PET-OMAD-S (machine-learned potential) gives RhAgK2Cl6 (Fm-3m) (remark: without LO-TO splitting) a highest optical phonon frequency at Γ of 321 1/cm.
r²SCAN predicts that CdHg5S3Se3 (P3m1) (using the Hg5ZnS3Se3 cell parameters) has a mean nearest-neighbour (NN) spacing of 2.569 Å and a mean distance d_avg of the 4 nearest atoms from the Cd site of 2.586 Å.
EAM (force field) gives Ag7Cu (Fm-3m) a bulk modulus K of 112 GPa.
r²SCAN gives ordered InP0.5As0.5 (Pm) (under biaxial strain of +2.4% in the (001) plane, other dimensions fixed) a strain energy E_s of 14.10 meV per atom and an average in-plane stress (tensile positive) of 3.279 GPa.
GGA-PBEsol predicts that ordered PbSnSe1.5Te0.5 (P4mm) has a V/N of 28.9 Å³ per atom.
rev-vdW-DF2 gives Se2S (P1) (under biaxial strain of -2.4% in the (001) plane) a reciprocal of the direction-averaged inverse hole effective mass of 0.592 m0, a strain energy E_s of 2.345 meV per atom and an average in-plane stress (tensile positive) of -0.498 GPa.
When MoSe1.5Te0.5 (alloy, P63/mmc) is measured, the optical gap is 1.42 eV (1 layer, photoluminescence peak). optB88-vdW gives ordered MoSe1.5Te0.5 (P-1) (46% unlike-species pairs, P-1 ordering) a calculated E_gap of 0.00 eV.
r²SCAN predicts that Fe3Pt4Si (I4/mmm) (on the lattice of Fe3Co4Si) has a magnetization M of 1.13 μB/atom.
rVV10 gives SnVS3Se (P3m1) a volumetric mass density of 4.493 g cm⁻³, a mean nearest-neighbour (NN) spacing of 2.564 Å, a unit-cell edge length a of 3.505 Å, a lattice parameter c of 23.95 Å and a mean distance d_avg of the 6 nearest atoms from the Sn site of 2.683 Å.
r²SCAN gives Al3In2NSb4 (R3m) (using the In2Ga3NSb4 cell parameters) a density of electronic states g(E) within roughly 0.2 eV on either side of the Fermi level of 0.123 states/eV per atom.
r²SCAN gives ordered Mg0.5Zn0.5S0.25Te0.75 (R3m) a bulk modulus K of 45 GPa.
vdW-DF2 predicts that Bi4Ag2Mg2Sr3 (P-3m1) (under biaxial strain of +1.2% in the (0001) plane) has a strain energy E_s of 2.403 meV per atom and an average in-plane stress (tensile positive) of 0.940 GPa.
MACE-MPA-0 (machine-learned potential) predicts that Fe2Y4Cd3 (P2/m) (using the Mg3Y4Fe2 cell parameters) has a G_Hill of 22.37 GPa, an E_VRH of 56.98 GPa, a Poisson's ratio ν_H in the Hill approximation of 0.274, a v_L (polycrystal) of 3.455 km/s, a transverse elastic wave velocity in the polycrystal of 1.929 km/s and a Debye temperature derived from elastic moduli of 219.6 K.
PET-OMAD-S (machine-learned potential) predicts that Ca4Cu8GaGeAs6 (I-42m) has a bulk modulus K of 81 GPa.
r2SCAN+SOC gives Ti3Te (Pm-3n) (+2% uniaxial strain along [001]) a calculated E_gap of 0.00 eV.
WC predicts that IrTi (P4/mmm) has a density of electronic states g(E) within roughly 0.2 eV on either side of the Fermi level of 0.994 states/eV per atom and a Fermi velocity averaged over the Fermi surface of 4.271 10⁵ m/s.
HISS predicts that ScMnGe (Pnma) (remark: not the ground state) has a magnetization M of 1.32 μB/atom.
PET-OMat-S (machine-learned potential) predicts that Pd4Fe3Si (I4/mmm) (remark: not the ground state) has a Debye temperature derived from elastic moduli of 320.4 K.
rVV10 predicts that C3H6S (P21/c) (at 1.5 GPa) (remark: doubtful) has a unit-cell edge length a of 9.665 Å and a cell parameter along the b axis of 3.872 Å.
HSEsol predicts that NiCo2Fe3Mn6 (Cm) has a density of electronic states g(E) within roughly 0.4 eV on either side of the Fermi level of 0.824 states/eV per atom.
r2SCAN+rVV10 gives ordered MgGeSe1.5Te1.5 (Cm) (under biaxial strain of -1% in the (001) plane) a calculated E_gap of 0.00 eV.
rSCAN gives CoMn2Ge (F-43m) an E_form of -0.10 eV/atom.
MACE-MPA-0 (machine-learned potential) predicts that Co8W (I4/mmm) has a single-crystal elastic constant C44 of 153.6 GPa, a Poisson's ratio ν_H in the Hill approximation of 0.276, a v_L (polycrystal) of 5.890 km/s, a transverse elastic wave velocity in the polycrystal of 3.277 km/s and a Debye temperature derived from elastic moduli of 485.1 K.
r²SCAN predicts that GaCu2Mn (Fm-3m) (relaxed from Fm-3m) has a V/N of 12.9 Å³ per atom.